CsCl-type LaZn [Pm-3m] by PBE -> average DOS within approximately ±0.2 eV of the Fermi level 1.066 states/eV per atom, mean Fermi velocity ⟨vF⟩ 4.025 10⁵ m/s, free-carrier plasma energy averaged over all directions 4.699 eV, direction-averaged ρλ 11.63 10⁻¹⁶ Ω m²
YAlO₃ (yttrium aluminum oxide) [R3̄c, rhombohedral] by PW91 -> computed Eg^dir 5.104 eV
hcp Ag, -1.2% biaxial strain in the (10-10) plane by optB88-vdW (remark: without LO-TO splitting) -> highest optical phonon frequency at Γ 191 1/cm
WSiC₂ [P6₃mc, hexagonal] by PBE -> lattice parameter a 3.108 angstrom, lattice parameter c 11.26 angstrom, D_calc 8.316 g cm⁻³, avg. NN distance rNN 1.940 angstrom, shortest Si nearest-neighbour distance 1.883 angstrom, longest Si–X distance (X = first-shell neighbor) 1.959 angstrom
WHf₃Se₂Te₆ [P3m1, trigonal] by LAK -> average DOS within approximately ±0.4 eV of the Fermi level 0.338 states/eV per atom
L12 FeCu₃ [Pm3̄m, cubic] by PBE (remark: not the ground state) -> average DOS within approximately ±0.2 eV of the Fermi level 1.475 states/eV per atom, mean Fermi velocity ⟨vF⟩ 1.679 10⁵ m/s, near-EF spin polarization -83.85 %, isotropic shear modulus μ (Hill approximation) 25.51 GPa, Young's modulus (Voigt–Reuss–Hill average) 72.09 GPa, stiffness matrix element C11 154.0 GPa
MgZn₃O₄ (magnesium zinc oxide) [P3m1, trigonal], -3% biaxial strain in the (0001) plane by rigid-ion Morse (force field) -> volume 11.4 Å^3/atom
tetragonal LaC₂ [I4/mmm, tetragonal], at 2 GPa by r2SCAN+D4 -> volume 16.6 Å^3/atom [experiment: LaC2 (I4/mmm) at ambient pressure: volume = 16.95 Å³/atom (diffraction)]
GeBi₂SeTe₃, two-dimensional (2D) nanosheet by HSE06 (remark: doubtful) -> CBM depth below vacuum 4.83 eV
CsO₃Cl [Pnma, orthorhombic] by PBEsol (remark: doubtful) -> lattice parameter a 14.27 angstrom
CoPdSi₂ (cobalt palladium silicide) [P2₁, monoclinic] by LDA -> average DOS within approximately ±0.2 eV of the Fermi level 0.409 states/eV per atom
Hf4Ti3N7 [C2/m], +2% uniaxial strain along [010], other dimensions held by SCAN -> average DOS within approximately ±0.4 eV of the Fermi level 0.382 states/eV per atom
paratellurite (TeO₂) by r2SCAN -> CBM effective mass 1.00 mₑ
ScAlN₂ (scandium aluminum nitride) [P3m1, trigonal], at 20 GPa by PET-MAD-S 1.6+D3(BJ) (machine-learned potential) -> volume 10.6 Å^3/atom
In₂Al₂AsSb₃ [Imm2, orthorhombic] by PBEsol (remark: doubtful: it includes the strain energy of another functional's geometry) -> E_f 0.02 eV atom⁻¹
rock salt MgSe by PBE -> average high-frequency dielectric constant 6.574, static refractive index n(0) averaged over directions 2.564, extraordinary minus ordinary refractive index 0.000 [experiment: electronic permittivity = 5.95 (rock-salt), refractive index = 2.44 (rock salt, at 589 nm)]
rock salt ZrN, -1.5% biaxial strain in the (001) plane by PET-MAD-S 1.6 (machine-learned potential) -> elastic strain energy 9.375 meV/atom, average in-plane stress (tensile positive) -8.621 GPa
Pb3SnTi2O9 [P4mm] by LAK (remark: doubtful: it relaxed to a cell whose proportions differ from the given one's by over 8%) -> volume 14.1 Å^3/atom
YGa₂AlO₆ (yttrium gallium aluminum oxide) [R3, rhombohedral] by PBEsol (remark: doubtful) -> harmonic average of the effective mass of holes over crystal directions 2.442 mₑ
PbSn₄S₅ (lead tin sulfide) [I4/mmm, tetragonal], on the lattice of PbSn4Se5 by PBEsol -> avg. NN distance rNN 2.795 angstrom, average S-site bond length (6 nearest neighbors) 2.989 angstrom
Fe₂Co₃PtNi₆ intermetallic [Pm, monoclinic] by EAM (force field) -> isotropic shear modulus μ (Hill approximation) 65.76 GPa, Young's modulus (Voigt–Reuss–Hill average) 175.6 GPa, νH 0.335, longitudinal acoustic velocity (polycrystalline average) 5.063 km/s, speed of sound (shear waves, polycrystal) 2.522 km/s, elastic-constant Debye temperature TD 376.7 K
In₈Te₂Se₅S [P3m1, trigonal] by PBE+D3(BJ) -> lattice parameter a 4.076 angstrom, lattice parameter c 33.58 angstrom, D_calc 5.502 g cm⁻³, avg. NN distance rNN 2.687 angstrom
WZrS₃Se [P3m1, trigonal], at 6 GPa by PBEsol -> average DOS within approximately ±0.2 eV of the Fermi level 0.278 states/eV per atom
Sr₂RuNbO₆ (strontium ruthenium niobium oxide) [I4/m, tetragonal], -1% uniaxial strain along [110] by PBEsol -> average DOS within approximately ±0.2 eV of the Fermi level 0.334 states/eV per atom, near-EF spin polarization -71.86 %, maximum local spin moment 0.745 Bohr magnetons, elastic strain energy 1.198 meV/atom, applied uniaxial stress (σ > 0 for tension) -3.080 GPa
LiTaO₃ (lithium tantalum oxide) [R3̄c, rhombohedral] by SevenNet-l3i5 (machine-learned potential) -> stiffness matrix element C44 98.18 GPa
LiPbBr₃ (lithium lead bromide) [Pm3̄m, cubic] by PBEsol -> E_f -0.93 eV atom⁻¹
SbGaPAs [R3m, rhombohedral] by PET-OMAD-S (machine-learned potential) -> stiffness matrix element C11 77.64 GPa, stiffness matrix element C12 29.63 GPa, stiffness matrix element C13 18.24 GPa, stiffness matrix element C33 46.22 GPa, stiffness matrix element C44 -12.17 GPa
Hf₃S₄Se₂ [P3̄m1, trigonal], +2.25% shear strain between [0001] and [1-100] by SevenNet-l3i5+D3(BJ) (machine-learned potential) -> elastic strain energy 0.558 meV/atom, tangential stress 0.356 GPa
Co₃NiCu₃Ag intermetallic [P6̄m2, hexagonal] by PBE -> net spin moment 0.66 μB per atom
hexagonal CdS, +1.5% biaxial strain in the (0001) plane by HSE06 -> computed Eg^dir 2.087 eV [experiment: unstrained CdS (P63mc): band gap = 2.42 eV]
WMnP₂Br₂ [P6̄m2, hexagonal] by rev-vdW-DF2 -> net spin moment 0.81 μB per atom
Li₅Cl₄Br [Immm, orthorhombic], -1.2% biaxial strain in the (010) plane by CHGNet 0.3.0+D3(BJ) (machine-learned potential) -> elastic strain energy 1.217 meV/atom, average in-plane stress (tensile positive) -0.955 GPa